GGA-PBEsol predicts that tin-site aluminum (4-fold site) in Ca-Pt-Zn-Sn compound Ca2Pt4ZnSn3 (C222) (1 out of 9) has an a of 5.912 Å, a b lattice parameter of 5.937 Å, a lattice constant c of 11.60 Å and an avg. dopant–NN distance (4 neighbors) of 2.504 Å.

r²SCAN predicts that the nickel molybdenum oxide Ni2Mo3O8 (P6_3mc) has an a of 5.725 Å and a lattice constant c of 9.915 Å. Measurements on it find a = 5.747, c = 9.863 Å (15 K, neutron powder diffraction).

r²SCAN+D3(BJ) predicts that selenium-site bromine (site 3 of 4) in ordered Hf0.75Ti0.25Se2 (P-3m1) (1 out of 24) has an a of 3.714 Å, an avg. dopant–NN distance (3 neighbors) of 2.804 Å and a change in average atomic volume of 0.632 %.

r²SCAN predicts that the Mg-In-Bi compound MgIn2Bi (P4/mmm) has an a of 4.414 Å and a lattice constant c of 5.495 Å.

r²SCAN predicts that vanadium-site molybdenum (site 2 of 3) in barium vanadium oxide Ba5V5O14 (P-3m1) (1 out of 5) has an a of 5.816 Å, a lattice constant c of 11.97 Å, an avg. dopant–NN distance (6 neighbors) of 2.076 Å and a change in average atomic volume of 1.022 %.

HSE gives zinc-site germanium in zinc metasilicate ilmenite (1 out of 8) an a of 4.746 Å, a lattice constant c of 14.23 Å, an avg. dopant–NN distance (3 neighbors) of 1.999 Å and a change in average atomic volume of 3.107 %.

r²SCAN predicts that Pd substituting for Ag (next to 10 Ag and 2 As) in Ag8As (I4/mmm) (1 in 24) has an a of 8.714 Å, a lattice constant c of 4.118 Å, an avg. dopant–NN distance (12 neighbors) of 2.879 Å and a change in average atomic volume of -0.568 %.

GGA-PBEsol predicts that RuCoNi (Pmm2) has an a of 2.573 Å, a b lattice parameter of 3.558 Å, a lattice constant c of 7.525 Å, a theoretical density of 10.54 g/cm3, a ⟨dNN⟩ of 2.428 Å and a minimum distance between any two atoms of 2.378 Å.

r²SCAN predicts that rhodium-site iridium (11-fold site) in niobium rhodium silicide NbRh5Si (P4/mmm) (1 out of 20) has an a of 3.922 Å, a lattice constant c of 6.592 Å, an avg. dopant–NN distance (11 neighbors) of 2.692 Å and a change in average atomic volume of 0.142 %.

r²SCAN gives Ga4AlN2As3 (R3m) an a of 3.671 Å and a lattice constant c of 45.49 Å.

r²SCAN gives γ′-TiCo3 (remark: doubtful) an a of 3.586 Å, a theoretical density of 8.094 g/cm3, a ⟨dNN⟩ of 2.535 Å and a mean bond length at the Co site for 12-fold coordination of 2.535 Å. In the lab, it shows a = 3.613 Å (cubic).

r²SCAN gives manganese aluminum (MnAl) (Pm-3m) an a of 3.031 Å. Experiment gives MnAl (Pm-3m) a = 2.98 Å (CsCl type).